| Formula | Space group | Case | experiment | Method | Remark | Ionization potential [eV] |
|---|---|---|---|---|---|---|
| Co2GaLiO4(010) | C2/m | film thickness 4.2 Å | - | PBE+U | - | 3.76 |
| Ga2AlSb3 | Imm2 | (010) surface, 19.5 Å film | - | r²SCAN | - | 4.80 |
| 4H-SnS2 | P63mc | sheet, 1 layer | SnS2 (P-3m1): ionisation energy = 6.54 eV | PBE+D3 | - | 6.93 |
| cubic TeZn(110) | - | film thickness 10.7 Å | ionisation energy = 5.75 eV ((110) face) | r2SCAN+D3(BJ) | - | 5.38 |
| BiSb7S6Se6 | - | sheet | - | rVV10 | doubtful | 5.41 |
| Al2GaLi3O6(100) | C2/m | film thickness 13.0 Å | - | revPBE | - | 4.84 |
| chalcopyrite AgAlSe2(110) | I-42d | film thickness 6.3 Å | - | DFT-LDA | - | 5.88 |
| GeO3Ti | R-3 | sheet, number of layers: 1 | - | MS2 | - | 5.97 |
| chalcopyrite AgGaS2(110) | I-42d | film thickness 5.9 Å | - | GGA-PBE | - | 5.97 |
| CNY(010) | C2/m | film thickness 7.4 Å | - | HSE | - | 3.29 |
| 3C-CSi(110) | - | film thickness: 6.2 Å, termination: H | - | GGA-PBEsol | - | 5.15 |
| Cd2SSe(10-10) | P63mc | film thickness 11.0 Å | - | GGA-PBEsol | - | 5.61 |
| NaSbSeTe | R3m | (11-20) surface, 4.2 Å film | - | GGA-PBEsol | - | 4.51 |
| AsGaInN(11-20) | P3m1 | film thickness 7.4 Å | - | revPBE | - | 4.51 |
| ScAlN2 | R-3m | (11-20) surface, 9.1 Å film | - | rev-vdW-DF2 | - | 4.01 |
| chalcopyrite As2SnZn(110) | - | film thickness 6.2 Å | - | GGA-PBE | - | 4.87 |